{"compound": "Nd2 O12 Te3", "space_group": "P-3m1", "method": "r2SCAN", "shear modulus [GPa]": 60, "Young's modulus [GPa]": 153}
{"compound": "F1 Ir1 O15 Pt7", "space_group": "R3", "method": "HSEsol", "theoretical band gap [eV]": 0.00}
{"compound": "Pt3 Sb4 Th3", "space_group": "I-43d", "method": "DD-r2SCANH with spin-orbit coupling", "excess of the least direct gap over the band gap by DD-r2SCANH [eV]": 0.00}
{"compound": "ordered In0.25Ga0.75Sb0.75As0.25 (11-20) surface", "space_group": "P63mc", "method": "r2SCAN", "surface energy [J/m²]": 0.43}
{"compound": "Sn1 Te3", "space_group": "R-3m", "method": "r2SCAN", "net moment [μB per atom]": 0.00}
{"compound": "Ba1 Bi2 Cs1 O12 Ta3", "space_group": "R-3m", "method": "r2SCAN", "share of the equilibrium shape on its main form of face [%]": 58, "elongation of the equilibrium shape": 1}
{"compound": "La2 O5 Ti1 (100) surface", "space_group": "P21/c", "method": "PET-MAD, on structures that it relaxed and DFT didn't", "remark": "on (100)", "barrier to splitting gaseous H2O by a learned potential, which relaxed the structures [eV]": 0.00}
{"compound": "C1 N4 Nb4 W1 (017) surface", "space_group": "Amm2", "method": "r2SCAN", "surface energy [J/m²]": 3.15}
{"compound": "Tl2Ta3HS6", "space_group": "P63/mcm", "method": "r2SCAN", "volume [Å³ per atom]": 20.4}
{"compound": "N24 Pd8 Zr27", "space_group": "R32", "method": "r2SCAN", "density [g/cm³]": 7.90, "energy above competing phases [meV/atom]": 80, "cohesive energy [eV/atom]": 6.77, "states at Fermi level [per eV per atom]": 0.23}
{"compound": "Cu3 K1 Ni3 O28 P8 Sc1", "space_group": "P1", "method": "r2SCAN+U", "shear modulus [GPa]": 49, "Young's modulus [GPa]": 124}
{"compound": "Ho6 Sc1 Se8", "space_group": "Fm-3m", "method": "r2SCAN", "density [g/cm³]": 7.60, "energy above competing phases [meV/atom]": 6, "states at Fermi level [per eV per atom]": 0.37}
{"compound": "orthorhombic ZnSnN2", "space_group": "Pna21", "method": "r2SCAN", "theoretical band gap [eV]": 0.54}
{"compound": "F6 La1 Pb1 Rb1", "space_group": "Imm2", "system": "element: F, temperature: 800, vacancies: 0", "method": "PET-MAD corrected by r2SCAN+U, by classical dynamics", "log10 of F's tracer diffusion coefficient (or its upper limit) at 800 K in the perfect crystal, in dynamics under a potential corrected by DFT [cm²/s]": -5.08, "log ionic conductivity of F (or its upper limit) at 800 K in the perfect crystal [log₁₀ of S/cm]": -0.01, "activation energy of F's diffusion in the perfect crystal, in dynamics under a potential corrected by DFT [eV]": 0.27}
{"compound": "wurtzite GaN", "space_group": "P63mc", "method": "HSE06", "theoretical band gap [eV]": 3.21, "experiment": "band gap 3.5 eV (bulk)"}
{"compound": "P1 Si1", "space_group": "Cmc21", "method": "HSE06", "theoretical band gap [eV]": 2.38, "experiment": "band gap 1.71 eV"}
{"compound": "Cu1 Hf2 N3 (10-14) surface", "space_group": "R-3m", "method": "r2SCAN", "surface energy [J/m²]": 1.47}
{"compound": "N4 Ti3", "space_group": "P63/m", "method": "r2SCAN", "theoretical least direct gap [eV]": 1.06}
{"compound": "Co3 Fe2 P1", "space_group": "P-3m1", "method": "r2SCAN", "net moment [μB per atom]": 1.89}
{"compound": "Co1 Sc2 Si2", "space_group": "C2/m", "method": "r2SCAN", "volume [Å³ per atom]": 16.0}
{"compound": "Cl1 N47 W24 (001) surface", "space_group": "P1", "method": "r2SCAN", "remark": "may be polar", "surface energy [J/m²]": 1.08}
{"compound": "Ba5Hf12N18", "space_group": "P-31m", "method": "LDA", "shear modulus [GPa]": 113, "Young's modulus [GPa]": 280}
{"compound": "Cu15 Se8", "space_group": "Pmn21", "method": "HSE06", "theoretical band gap [eV]": 0.00}
{"compound": "Co1 Fe1 Si1 (013) surface", "space_group": "Pnma", "method": "r2SCAN", "work function [eV]": 4.80}
{"compound": "N4 Th3", "space_group": "I-43d", "method": "r2SCAN", "density [g/cm³]": 11.20, "cohesive energy [eV/atom]": 7.02, "experiment": "N4 Th3 (Al4C3 type, R-3m): density 10.54 g/cm³ (298 K, X-ray density, X-ray powder diffraction)"}
{"compound": "CuHgZn14", "space_group": "P-6m2", "method": "r2SCAN+rVV10", "energy of formation [eV per atom]": 0.02}
{"compound": "Ni1 Rh2 Ti1", "space_group": "Cmcm", "method": "r2SCAN", "density [g/cm³]": 9.78, "cohesive energy [eV/atom]": 5.64, "states at Fermi level [per eV per atom]": 0.76}
{"compound": "Cd4 Gd1 Hg6 Li1 Se8 Te4", "space_group": "P1", "method": "r2SCAN+rVV10", "remark": "the magnetic order is undecided", "largest atomic moment [μB]": 7.00, "magnetisation [T]": 0.11, "lead of parallel spins over the best other order [meV per magnetic atom]": 0.0}
{"compound": "Al1 As1 Ge1 O6", "space_group": "Pmn21", "method": "G0W0 with spin-orbit coupling", "theoretical band gap [eV]": 4.19}
{"compound": "CuPt-ordered GaAlAs2", "space_group": "R3m", "method": "HSE06 with spin-orbit coupling where it matters, averaged at 300 K, over all directions", "mean hole mass in HSE06 [mₑ]": 0.47}
{"compound": "Fe1 Mg2 N6 Ti3 (131) surface", "space_group": "C2/m", "system": "slab: large", "method": "RPBE", "adsorption energy of H by RPBE [eV]": -0.52, "adsorption energy of OH by RPBE [eV]": -0.13, "adsorption energy of H less that of OH by RPBE [eV]": -0.39}
{"compound": "B16 Hg2 Mo2 Ta5 Ti2", "space_group": "R-3m", "method": "r2SCAN", "theoretical band gap [eV]": 0.00}